First-principles data

GFN1-xTB (tight binding) predicts that trigonal ordered Sn0.25Si0.75 (#164) (under biaxial strain of -1.5% in the (10-10) plane) has a strain energy E_s of 4.725 meV per atom and an average in-plane stress (σ_xx + σ_yy)/2 (tensile > 0) of -2.156 GPa. DFT-PBEsol gives monoclinic InGa2Al3N6 (#8) (+1.5% axial strain in the [100] direction) a volume per atom of 12 Å³/atom. DFT-PBEsol predicts that MnFe7B4 (Cmm2) (-1.2% biaxial strain in the (001) plane) has an electronic DOS in a window of about ±0.4 eV centered on the Fermi energy of 0.954 states/eV per atom, a spin polarization ratio near the Fermi energy of 5.60 %, a maximum atom-resolved spin moment of 1.637 Bohr magnetons, a strain energy E_s of 4.019 meV per atom and an average in-plane stress (σ_xx + σ_yy)/2 (tensile > 0) of -5.981 GPa. PET-OMAD-S (machine-learned potential) gives orthorhombic titanium dioxide (TiO2) (#62) a volume per atom of 16 Å³/atom. When TiO2 (P42/mnm) is measured, the volume is 10.41 Å³/atom (diffraction). DFT-PBEsol predicts that a sheet of InSb3Te6 (at the lattice parameters of BiSb3Te6) (remark: doubtful) has an ionization potential (IP) of 5.2 eV. r²SCAN+rVV10 predicts that monoclinic Co2Ni3CuAl6 (#8) (remark: doubtful: it includes the strain energy of another functional's geometry) has an enthalpy of formation of -0.5 eV per atom. DFT-PBE gives monoclinic AgCuO2 (#12) (under biaxial strain of -3% in the (001) plane) a mean carrier speed at the Fermi energy of 1.915 10⁵ m/s and a strain energy E_s of 9.644 meV per atom. DFT-PBE predicts that orthorhombic Ir5CoAl6 (#65) has a cell length a of 4.241 Å, a unit-cell edge length b of 12.73 Å, a c-axis length of 5.971 Å, a crystallographic density D_x of 12.18 g/cm3, an average nearest-neighbor distance of 2.563 Å and a shortest Co–X distance (X in the first shell) of 2.544 Å.